Q: What does r2SCAN+rVV10 give for Cs2PbBr2Cl4 (I4/mmm)?
A: The average volume per atom is 33 A^3/atom.

Q: What does DFT (r2SCAN) give for IrBi₂ (P-31m, #162)?
A: The average volume per atom is 26 A^3/atom.

Task: estimate the DFT (r2SCAN) result for KNiRuF6 (P1).
Answer: average volume per atom 15 A^3/atom

Task: estimate the DFT (PBE) result for MnCrSbO₆ (P312, #149).
Answer: average volume per atom 10 A^3/atom

Task: estimate the DFT (PBE) result for U₂N₂Se (P-3m1, #164).
Answer: average volume per atom 18 A^3/atom

Q: What does r2SCAN+rVV10 give for PdBr₂Cl (Immm, #71)?
A: The average volume per atom is 24 A^3/atom.

As measured, LaAuO3 (Pbcm) has a volume of 15.02 Å³/atom (diffraction).
Task: estimate the DFT (PBE) result for LaAuO3 (Pbcm).
Answer: average volume per atom 15 A^3/atom

Q: What does DFT (r2SCAN) give for (SF₃)(SOF₂)(SO₃F) (P1, #1)?
A: The average volume per atom is 15 A^3/atom.

Task: estimate the r2SCAN+rVV10 result for InVI3 (R-3).
Answer: average volume per atom 37 A^3/atom

Task: estimate the r2SCAN+U+rVV10 result for ScTi₈Cl₁₈ (P2/m, #10).
Answer: average volume per atom 23 A^3/atom

Task: estimate the DFT (r2SCAN) result for NiHfN₂ (I4₁/amd, #141).
Answer: average volume per atom 11 A^3/atom

Q: What does r2SCAN+U give for K₂MgNiF₆ (P4/mmm, #123)?
A: The average volume per atom is 13 A^3/atom.

Task: estimate the r2SCAN+rVV10 result for K₃Na₂Se₄I (P6₃/mmc, #194).
Answer: average volume per atom 32 A^3/atom

Task: estimate the DFT (PBE) result for Th₂OsTe (R-3m, #166).
Answer: average volume per atom 29 A^3/atom

Q: What does DFT (r2SCAN) give for Co₂Ge₃Se₄S₄ (I-4, #82)?
A: The average volume per atom is 23 A^3/atom.

Task: estimate the DFT (PBE) result for TiCoGa (Pnma, #62).
Answer: average volume per atom 14 A^3/atom